Calculated properties

Compound; Symmetry; System; Method; Remark; Calculated Eg [eV]; measured
orthorhombic Ti2HfN3; #71; uniaxial strain ε = +2.4% along [100]; DFT-PBE; -; 0.00; -
Al2Se3; Cc; -; vdW-DF-cx; -; 1.98; band gap = 3.1 eV (α, monoclinic)
cubic Na4H3F; #221; -; HSE06@PBE; -; 4.94; -
orthorhombic Al3P2N; #36; -; DFT (LDA); -; 1.81; -
orthorhombic NiCoGe2; #31; (001)-plane biaxial strain: -1%; DFT-PBE; -; 0.00; -
tungsten dioxide; -; 2D form; DFT-HSE06; -; 2.05; -
tetragonal scandium tantalate; #119; uniaxial strain ε = +3% along [100]; GLLB-SC; -; 5.12; -
β-lithium orthovanadate; -; (001)-plane biaxial strain: -0.75%; DFT-PBE; -; 3.95; unstrained Li3VO4 (Pmn21): optical gap = 3.87 eV (single crystal, UV-visible transmission edge)
rhombohedral V2Ti2HfN5; #160; at the lattice parameters of HfTi2Nb2N5; DFT-PBE; -; 0.00; -
orthorhombic Al2In4N3As3; #25; -; DFT-PBEsol; -; 0.00; -
AlBN2; P3m1; -; r²SCANh; -; 5.54; -
monoclinic B2NP; #8; (001)-plane biaxial strain: -0.75%; HSE06@PBE; -; 1.52; -
ZnMnPCl; -; 2D form; HSE03; not the ground state; 0.96; -
trigonal Zn2SSe; #156; (0001)-plane biaxial strain: -2.4%; DFT-PBEsol; -; 1.35; -
trigonal Mg6S4TeSe; #143; (0001)-plane biaxial strain: -2.4%; PBE0@PBE; -; 4.25; -
demicheleite-(Cl) (bismuth sulfide chloride); -; -; HSE06@PBE; -; 2.42; band gap = 1.89 eV (experimental value quoted from Springer Materials)
tetragonal Al2LuScO6; #121; -; DFT-PBEsol; -; 3.06; -
cubic cesium hexafluorogermanate; #225; -; DFT (LDA); -; 6.40; -
4H-silicon carbide; -; pressure: 4 GPa; GW (G0W0@PBE); -; 3.13; SiC (4H, P63mc) at ambient pressure: band gap = 3.26 eV (300 K)
orthorhombic TiZr2HfO8; #25; pressure: 6 GPa; optB86b-vdW; -; 1.82; -
Al4P3As; Cm; +3.6% biaxial strain in the (001) plane, other dimensions held; PBE+D3; -; 1.46; -
tetragonal silicon disulfide; #122; -; DFT (LDA); -; 2.62; -
orthorhombic Al4P2AsSb; #38; -; PBEsol+D3(BJ); -; 0.31; -
wurtzite ZnO; P63mc; -; DFT-PBE; -; 0.82; band gap = 3.4 eV